With DFT (r2SCAN), we obtain for the cesium gallium hydride CsGaH4 (No. 216) a volumetric mass density of 2.80 g/cc, a decomposition energy ΔE_d (compound minus competing phases) of 14 meV atom⁻¹ and a cohesive energy (E_coh) of 2.41 eV per atom.
With DFT (r2SCAN), we obtain for the titanium aluminum nitride Ti20Al12N13 (No. 156) a calculated band gap of 0.00 eV.
With r²SCAN+rVV10, we obtain for ordered Sn0.5Ge0.5Te (No. 8) a formation enthalpy of -0.15 eV per atom.
Calculations on α-TiNBr (Pmmn) with DFT (LDA) yield a calculated band gap of 0.47 eV.
With r²SCAN+rVV10, we obtain for the cesium silver bromide CsAgBr2 (No. 63) a CBM effective mass of 0.34 mₑ.
Calculations on rock-salt SnP (Fm-3m) with r²SCAN+rVV10 yield an average volume per atom of 21.2 Å^3/atom.
With DFT (r2SCAN), we obtain for the Ba-Cu-Sn compound BaCuSn2 (No. 63) an average volume per atom of 27.4 Å^3/atom.
With Boltzmann equation in PET-MAD, on a structure that the potential relaxed and DFT didn't, we obtain for BaTe3 (P-421m) (temperature: 300) a mean lattice thermal conductivity κ_L at room temperature (BTE, machine learning potential) of 0.54 W/(m·K), a κ_L along the highest-κ_L direction (BTE, MLIP, 300 K) of 0.67 W/(m·K), a Boltzmann-transport lattice thermal conductivity κ_l along the poorest-conducting direction at room temperature from a machine-learned force field of 0.47 W/(m·K), a highest-to-lowest directional ratio of lattice thermal conductivity κ_l at room temperature obtained by solving the BTE with a machine learning potential (MLP) of 1.42, an average lattice thermal conductivity without isotope scattering at room temperature from the Boltzmann transport equation with a machine-learned interatomic potential of 0.54 W/(m·K) and an average phonon linewidth as a percentage of frequency at room temperature from a BTE calculation with a machine learning potential (MLP) of 4.1 %.
Calculations on Li2SrAl4 (R-3m) with DFT (r2SCAN) yield an average volume per atom of 21.5 Å^3/atom.
Calculations on KNaTe2 (P63/mmc) with hybrid DFT (HSE06) yield a calculated lowest direct bandgap of 1.11 eV.
With DFT (r2SCAN), we obtain for the yttrium scandium sulfide YScS (No. 129) a formation enthalpy of -1.50 eV per atom.
With DFT (r2SCAN), we obtain for the vanadium rhodium silicide V6RhSi (No. 200) a magnetization M of 0.00 μ_B/atom.
With derived from G0W0 from r²SCAN (with r²SCAN's spin-orbit coupling added), we obtain for the calcium iridium hydride Ca2IrH5 (No. 107) a calculated absolute difference between the G0W0+SOC band gap and 0.95 eV of 1.08 eV.
Calculations on the lead bismuth oxide Pb3Bi2O3 (No. 11) with hybrid DFT (HSE06) yield a calculated lowest direct bandgap of 0.21 eV.
Calculations on the yttrium bismuth thorium oxide Y2BiTh2O6 (No. 139) with DFT (r2SCAN) yield a decomposition energy ΔE_d (compound minus competing phases) of 14 meV atom⁻¹ and a D(E_F) of 0.06 per eV per atom.
Calculations on Na3H(OH)2 (No. 8) with DFT (r2SCAN) yield a modulus of rigidity of 20.8 GPa and a Young modulus of 51.5 GPa.
Calculations on Gd2SnS2I4 (C2/m) with r²SCAN+rVV10 yield an average volume per atom of 34.1 Å^3/atom.
Calculations on rock-salt LiCl (No. 225) with hybrid DFT (HSE06) yield a calculated band gap of 7.78 eV. When it is measured, the band gap is 9.4 eV (NaCl structure).
Calculations on LiGe2N3 (No. 44) with hybrid DFT (HSE06) yield a calculated band gap of 3.21 eV. In experiments on LiGe2N3 (Cmc21), the band gap is 4.16 eV.
Calculations on YPdGa (Pnma) with DFT (PBE) yield a formation enthalpy of -0.90 eV per atom.
Calculations on the Pd-Ag compound PdAg2 (No. 139) with DFT (PBEsol) yield a lowest principal resistivity ρ_min at room temperature (phonon scattering only) of 2.04 uOhm cm, a ρ_max/ρ_min over crystal directions of 1.02, a phonon-limited electrical resistivity at 77 K from the Ziman formula of 0.36 uOhm cm, a phonon-limited (1/ρ)(dρ/dT) at room temperature of 0.354 % per K, a Drude transport lifetime τ_tr at room temperature of 45.6 fs and an unscreened plasma energy ħω_p calculated with the PBEsol functional of 7.19 eV.
With r²SCAN+rVV10, we obtain for Ga4P4Se3S13 (P1) an average effective mass of the heavier carrier of 1.44 mₑ and a heavier-to-lighter carrier mean effective mass ratio of 1.15.
With r²SCAN+rVV10, from the Fermi surface, we obtain for NaCu3S (P4/nmm) a mean plasma frequency of 3.04 eV.
Calculations on the barium iridium phosphide BaIr2P2 (No. 139) with DFT (PBEsol) yield a volumetric mass density of 9.99 g/cc and a D(E_F) of 0.53 per eV per atom.